{"compound": "Cs₂AuCuSe₂", "space_group": "No. 12", "method": "HSE06", "computed max. energy gap near EF [eV]": 2.420, "computed occupied-unoccupied gap [eV]": 2.420}
{"compound": "Hf₄Zr₂CO₂", "space_group": "No. 12", "method": "LDA", "remark": "doubtful: it includes the strain energy of another functional's geometry", "ΔH_mix relative to Zr₆CO₂ (P3̄1m) and Hf₆CO₂ (P3̄1m) [meV per atom]": -1.535}
{"compound": "(001) SrMg₄Ag₂ surface", "space_group": "No. 136", "system": "11.4 Å thin film", "method": "HSE06", "computed band-gap energy [eV]": 0.0}
{"compound": "(010) σ-Ni₂P₂O₇ surface", "system": "9.8 Å thin film", "method": "PBEsol", "remark": "not the ground state", "surface energy σ [J/m2]": 0.6}
{"compound": "CaMg5As4", "space_group": "P-3m1", "system": "(11-20) surface, 4.3 Å film", "method": "HISS", "computed smallest direct gap [eV]": 2.044}
{"compound": "Sr2Zr2Sb2OF2", "space_group": "I4/mmm", "system": "(100) surface, 6.5 Å film", "method": "HSE06", "computed band-gap energy [eV]": 0.0}
{"compound": "WMoSe2Te2", "space_group": "Cm", "system": "sheet, 2 layers", "method": "MS2", "electron affinity χ [eV]": 3.9}
{"compound": "K2SiH6", "space_group": "P-3m1", "system": "neutral Si vacancy, 54-atom cell", "method": "HSEsol", "computed max. energy gap near EF [eV]": 2.510, "computed occupied-unoccupied gap [eV]": 2.510}
{"compound": "LaIrPdSb₂", "space_group": "No. 67", "system": "phosphorus substitutional on antimony (4-fold site), substitution level 1/12", "method": "PET-MAD-S 1.6 (machine-learned potential)", "substitutional energy [eV]": -0.6}
{"compound": "Ga₆PAs₅", "space_group": "No. 5", "system": "neutral gallium vacancy defect (site 2 of 3), cell size N_atoms = 36", "method": "PBEsol", "computed max. energy gap near EF [eV]": 0.571, "computed occupied-unoccupied gap [eV]": 0.000}
{"compound": "VMnGaC", "space_group": "P-3m1", "system": "neutral N interstitial, 32-atom cell, from the pure elements", "method": "HSE06", "remark": "doubtful: it includes the strain energy of another functional's geometry", "E_f [eV]": 2.0}
{"compound": "Pd₃Pt₃CoAl₂", "space_group": "No. 8", "method": "SOGGA", "net spin moment [Bohr magnetons per atom]": 0.3}
{"compound": "Y₂TeS", "space_group": "No. 194", "system": "neutral interstitial tellurium, cell size N_atoms = 32", "method": "r²SCAN+SOC", "D(E) averaged from about 0.4 eV below to about 0.4 eV above EF [states/eV per atom]": 0.313}
{"compound": "Pt₂Te₃", "space_group": "No. 12", "system": "bismuth substitutional on platinum (next to 6 Te), substitution level 1/12", "method": "r2SCAN", "cell parameter a [Å]": 6.992, "unit-cell edge length b [Å]": 4.037, "length of lattice vector c [Å]": 18.70, "⟨d⟩ from the doped site to its 6 NNs [Å]": 3.032, "volumetric strain based on volume per atom [%]": 5.342}
{"compound": "BaIr2Sn2", "space_group": "I4/mmm", "method": "PET-MAD-S 1.6 (machine-learned potential)", "frequency of the lowest Γ-point optical mode (negative values denote imaginary frequencies) [1/cm]": 70.22}
{"compound": "YNb₂Al₄", "space_group": "No. 139", "system": "tungsten substitutional on niobium, substitution level 1/8", "method": "r2SCAN", "substitutional energy [eV]": 0.5}
{"compound": "TiAgAl₂", "space_group": "No. 119", "method": "MACE-MPA-0 (machine-learned potential)", "volume [Å3/atom]": 16}
{"compound": "(112̄0) CdIn₄Sb₄S surface", "space_group": "No. 160", "system": "6.8 Å thin film", "method": "r2SCAN", "mean nearest-neighbor separation [Å]": 2.724, "film thickness measured between the outermost atomic centers [Å]": 5.253, "shortest interatomic distance [Å]": 2.443}
{"compound": "2H-AgNiO2", "space_group": "P63/mmc", "system": "Cd substituting for Ag, 1 in 8", "method": "PBEsol", "D(E) averaged from about 0.4 eV below to about 0.4 eV above EF [states/eV per atom]": 0.532, "spin polarization near the Fermi level [%]": 49.30, "total spin moment ms of the cell [Bohr magnetons]": 6.521, "highest spin magnetic moment among all atomic sites [Bohr magnetons]": 0.672}
{"compound": "(010) BaPbHgO₂Br₂ surface", "space_group": "No. 8", "system": "8.2 Å thin film", "method": "HSE06", "mean nearest-neighbor separation [Å]": 2.430, "film thickness measured between the outermost atomic centers [Å]": 7.402, "shortest interatomic distance [Å]": 1.972}
{"compound": "VFeCoGa", "space_group": "No. 216", "system": "neutral cobalt vacancy defect, cell size N_atoms = 32", "method": "PBEsol+DMFT", "largest persistent d-electron local moment in the paramagnet [Bohr magnetons]": 0.555, "largest instantaneous d-electron local moment [Bohr magnetons]": 1.835}
{"compound": "Bi₃InS₆", "space_group": "No. 36", "system": "selenium substitutional on sulfur (site 1 of 4), substitution level 1/24", "method": "r2SCAN", "computed max. energy gap near EF [eV]": 1.729, "computed occupied-unoccupied gap [eV]": 1.729}
{"compound": "Hf₂TiTaN", "space_group": "No. 123", "system": "neutral hafnium vacancy defect, cell size N_atoms = 40", "method": "r2SCAN", "average outward relaxation of the first-neighbor shell around the defect [Å]": 0.002, "largest atomic shift in the host crystal [Å]": 0.172}
{"compound": "Hf₂B₃", "space_group": "No. 63", "system": "aluminum substitutional on boron (site 3 of 3), substitution level 1/30", "method": "r2SCAN", "D(E) averaged from about 0.4 eV below to about 0.4 eV above EF [states/eV per atom]": 0.258}
{"compound": "MgMnBi₂S₄Br₂", "space_group": "No. 12", "method": "r²SCAN+rVV10", "remark": "not the ground state", "highest spin magnetic moment among all atomic sites [Bohr magnetons]": 4.493}
{"compound": "Lu₂Ni₂In", "space_group": "No. 127", "method": "r2SCAN", "volume [Å3/atom]": 19}
{"compound": "Ru₇Ir₃", "space_group": "No. 187", "method": "SCAN+rVV10", "D(E) averaged from about 0.4 eV below to about 0.4 eV above EF [states/eV per atom]": 0.817}
{"compound": "(100) LaFeSi₂ surface", "space_group": "No. 63", "system": "8.2 Å thin film", "method": "optB88-vdW", "D(E) averaged from about 0.2 eV below to about 0.2 eV above EF [states/eV per atom]": 0.775, "spin polarization near the Fermi level [%]": -24.42, "highest spin magnetic moment among all atomic sites [Bohr magnetons]": 1.866}
{"compound": "Ni2SiO4", "space_group": "Fd-3m", "method": "TM", "remark": "doubtful", "volume [Å3/atom]": 9, "experiment": "volume = 9.30 Å³/atom (296 K, diffraction)"}
{"compound": "TiPtS₃Se", "space_group": "No. 156", "system": "antimony substitutional on sulfur (site 3 of 3), substitution level 1/12", "method": "HSE06+D3(BJ)", "substitutional energy [eV]": 2.3}
{"compound": "RuAl2", "space_group": "I4/mmm", "system": "(101) surface, 5.9 Å film", "method": "LDA", "remark": "doubtful: it includes the strain energy of another functional's geometry", "surface energy σ [J/m2]": 2.6}
{"compound": "HfNi2Si2", "space_group": "I4/mmm", "system": "(100) surface, 3.7 Å film", "method": "r2SCAN", "D(E) averaged from about 0.2 eV below to about 0.2 eV above EF [states/eV per atom]": 0.508}